First-principles data

Calculations on WAlO₄ in Cmmm, orthorhombic with r2SCAN yield a V/N of 9.9 Å^3/atom. As measured, WAlO4 (C2/m) has a volume of 9.78 Å³/atom (diffraction). Calculations on LuCsO₂ in P6₃/mmc, hexagonal with r2SCAN yield a V/N of 17.6 Å^3/atom. Calculations on beta-hafnium molybdate in C2/c, monoclinic ([100] axis strained uniaxially by -3%) with HSE06 yield a V/N of 13.0 Å^3/atom. With SOGGA11, we obtain for ordered Si₀.₇₅Ge₀.₂₅ in C2/m, monoclinic a V/N of 20.5 Å^3/atom. Calculations on SiGe in Fmmm (at 3 GPa) with BEEF-vdW yield a V/N of 22.4 Å^3/atom. Calculations on Ga₂MgGeN₄ in I4̄2m, tetragonal with PBEsol yield a V/N of 11.6 Å^3/atom. Calculations on AlPd₂Pt in I4/mcm, tetragonal with HISS yield a V/N of 14.4 Å^3/atom. With r2SCAN, we obtain for PbSn₄GeSi₂ in Cm, monoclinic (under biaxial strain of +1.5% in the (001) plane) a V/N of 30.5 Å^3/atom. Calculations on HfSr₆O₈ in Fm3̄m, cubic with HSE06 yield a V/N of 17.3 Å^3/atom. Calculations on Ca₂Ta₂O₇ (calcium pyrotantalate) in Fd3̄m, cubic ([111] axis strained uniaxially by -1.5%) with B3LYP+SOC yield a V/N of 13.1 Å^3/atom. In experiments on unstrained Ca2Ta2O7 (Fd-3m), the volume is 12.67 Å³/atom (diffraction). Calculations on In2NP in P3m1 with HSEsol yield a V/N of 19.7 Å^3/atom. Calculations on V5Al in Cmmm with r2SCAN+D3(BJ)-ATM yield a V/N of 13.4 Å^3/atom. With PBEsol, we obtain for Th2N2Se in P-3m1 (-1% uniaxial strain along [1-100]) a V/N of 19.7 Å^3/atom. With PET-OMAD-S (machine-learned potential), we obtain for Si₅C in P6̄m2, hexagonal ([11̄00] axis strained uniaxially by -3%) a V/N of 16.2 Å^3/atom. Calculations on ReRhCoSi in F-43m with PBEsol yield a V/N of 12.8 Å^3/atom. Calculations on rhombohedral lithium niobate in R3c, rhombohedral (under 12 GPa) with PET-OMat-S (machine-learned potential) yield a V/N of 10.1 Å^3/atom. When LiNbO3 (R3c) at ambient pressure is measured, the volume is 10.62 Å³/atom (293 K, diffraction). With SCAN, we obtain for CdIr2Sn2 in P-3m1 (+2% biaxial strain in the (0001) plane) a V/N of 19.4 Å^3/atom. Calculations on RhAlF₆ in R3̄, rhombohedral with WC yield a V/N of 11.4 Å^3/atom. Calculations on cubic Laves phase Co₂Ti with SG4 yield a V/N of 11.7 Å^3/atom. In experiments on it, the volume is 12.55 Å³/atom (diffraction). Calculations on rhombohedral lanthanum ferrite with N12 (remark: doubtful) yield a V/N of 11.0 Å^3/atom. In experiments on LaFeO3 (Pnma), the volume is 12.10 Å³/atom (50 K, diffraction). Calculations on Sn₂LiCl₅ in P1, triclinic with SevenNet-0 (machine-learned potential) yield a V/N of 30.0 Å^3/atom. With PBEsol, we obtain for Ca3Se2Te in P-3m1 (at 1 GPa) a V/N of 26.7 Å^3/atom. Calculations on Fr₆H₂BrCl₃ in Cm, monoclinic (under biaxial strain of -1.5% in the (100) plane) with PBEsol yield a V/N of 40.3 Å^3/atom. With r2SCAN, we obtain for Co₃IrRu₂Ta₂ in C2/m, monoclinic a V/N of 13.3 Å^3/atom.